{"compound": "ordered In0.5Ga0.5S0.5Te0.5", "space_group": "R3m, rhombohedral", "system": "2D sheet, 2L", "method": "HSE06+D3", "remark": "doubtful", "E_vac − E_VBM [eV]": 6.41}
{"compound": "strontium calcium indium nitride (SrCaInN)", "space_group": "Cmcm, orthorhombic", "system": "(110)-oriented surface, 10.6 Å thick film", "method": "MS-PBEl", "theoretical Eg [eV]": 0.00}
{"compound": "Nb-Cr-Pt compound Nb2CrPt9", "space_group": "P4/mmm, tetragonal", "system": "neutral vacancy on the Pt sublattice (V_Pt) (site 2 of 4), 24-atom supercell, referenced to the pure elements", "method": "r²SCAN+rVV10", "remark": "doubtful: it includes the strain energy of another functional's geometry", "E_form [eV]": 2.13}
{"compound": "SrPd2As2P2", "space_group": "Immm, orthorhombic", "method": "vdW-DF-C09", "theoretical Eg [eV]": 0.00}
{"compound": "CaPtP", "space_group": "P213", "system": "(001) surface, 9.3 Å film", "method": "r²SCAN", "workfunction [eV]": 3.92}
{"compound": "Hf-Ti-Ga compound HfTi5Ga6", "space_group": "Immm, orthorhombic", "system": "neutral vacancy on the Ga sublattice (V_Ga) (next to 4 Ga, 2 Hf and 6 Ti), 36-atom supercell, referenced to the pure elements", "method": "PET-OMAD-S (machine-learned potential)", "E_form [eV]": 2.43}
{"compound": "indium gold arsenide (InAuAs2)", "space_group": "C2/m, monoclinic", "method": "PBEsol", "bulk modulus [GPa]": 65}
{"compound": "copper sulfide (CuS2)", "space_group": "R-3m, rhombohedral", "system": "(10-10)-oriented surface, 8.4 Å thick film", "method": "vdW-DF-C09", "remark": "doubtful: the cells may differ in a second way, such as a distortion that only some of them made, so their differences needn't come from the stated change", "workfunction [eV]": 5.29}
{"compound": "La-Rh-Au compound La2Rh2Au", "space_group": "Cmmm, orthorhombic", "method": "PBEsol", "D(E) averaged from about 0.2 eV below to about 0.2 eV above EF [states/eV per atom]": 0.702, "Voigt–Reuss–Hill shear modulus [GPa]": 23.87, "E_VRH [GPa]": 65.83, "Poisson's ratio (Hill)": 0.379, "longitudinal wave velocity of the polycrystalline aggregate [km s⁻¹]": 3.463, "transverse sound velocity vt of the polycrystalline aggregate [km s⁻¹]": 1.529}
{"compound": "potassium tin telluride (K2Sn3Te5)", "space_group": "C2/m, monoclinic", "system": "(100)-oriented surface, 20.4 Å thick film", "method": "SCAN", "remark": "doubtful: it includes the strain energy of another functional's geometry", "surface energy σ [J m⁻²]": 0.16}
{"compound": "Mg-Y-Ir-Au compound Mg3Y3Ir2Au", "system": "slab model of the (10-10) surface, thickness t ≈ 13 Å (ordered-cell indices)", "method": "PBEsol", "workfunction [eV]": 3.04}
{"compound": "Fe-Pt-Ni compound Fe3Pt4Ni2", "space_group": "C2/m, monoclinic", "system": "(100)-oriented surface, 11.8 Å thick film", "method": "PBEsol", "surface energy σ [J m⁻²]": 2.41}
{"compound": "double perovskite Ca2AlNbO6", "method": "HSE06", "theoretical largest spacing between adjacent energy levels near the Fermi level [eV]": 5.099, "theoretical occupied-unoccupied gap [eV]": 5.099}
{"compound": "zirconium chromium molybdenum phosphide (ZrCr3Mo3P4)", "space_group": "P-6m2, hexagonal", "method": "r²SCAN", "net magnetization [μB/atom]": 0.75}
{"compound": "AgP2BiS6", "space_group": "P-1, triclinic", "system": "As on the S site (As_S) (site 2 of 6), 1/24 substitution", "experiment": "undoped AgP2BiS6 (P-1): band gap = 1.7 eV (powder, 295 K, diffuse reflectance)", "method": "HSE06", "remark": "doubtful", "theoretical largest spacing between adjacent energy levels near the Fermi level [eV]": 1.248}
{"compound": "As2SO", "space_group": "P-1, triclinic", "method": "optB88-vdW", "D(E) averaged from about 0.4 eV below to about 0.4 eV above EF [states/eV per atom]": 0.172}
{"compound": "TaW2Mo", "space_group": "Immm", "method": "r²SCAN", "theoretical Eg [eV]": 0.00}
{"compound": "GeI2", "space_group": "R-3m, rhombohedral", "system": "2D sheet, 2L", "experiment": "bulk GeI2 (P-3m1): band gap = 2.59 eV (optical measurement)", "method": "LDA", "theoretical lowest direct bandgap [eV]": 2.145}
{"compound": "CdGa4Bi4S", "space_group": "R3m", "method": "PET-OMAD-S (machine-learned potential)", "E_form [eV atom⁻¹]": -0.06}
{"compound": "niobium selenide (Nb5Se4)", "space_group": "I4/m, tetragonal", "system": "Re on the Nb site (Re_Nb) (7-fold site), 1/15 substitution", "method": "MACE-MPA-0 (machine-learned potential)", "ΔE_sub [eV]": 1.79}
{"compound": "Ag-Sn compound Ag7Sn", "space_group": "Fm-3m, cubic", "system": "neutral native Ag interstitial (Ag_i), 32 atoms per supercell", "method": "LDA", "remark": "doubtful", "D(E) averaged from about 0.4 eV below to about 0.4 eV above EF [states/eV per atom]": 0.303}
{"compound": "La5Sb3Br", "space_group": "P63/mcm", "system": "neutral Sb vacancy, 36-atom cell, from the pure elements", "method": "PET-OMat-S (machine-learned potential)", "E_form [eV]": 3.72}
{"compound": "tungsten indium oxide (WInO4)", "space_group": "Cmmm, orthorhombic", "method": "r²SCAN+rVV10", "E_form [eV atom⁻¹]": -2.04}
{"compound": "D022 NbAl3", "space_group": "I4/mmm, tetragonal", "system": "In on the Nb site (In_Nb), 11.1% In substitution", "method": "r²SCAN+D3(BJ)-ATM", "D(E) averaged from about 0.4 eV below to about 0.4 eV above EF [states/eV per atom]": 0.245}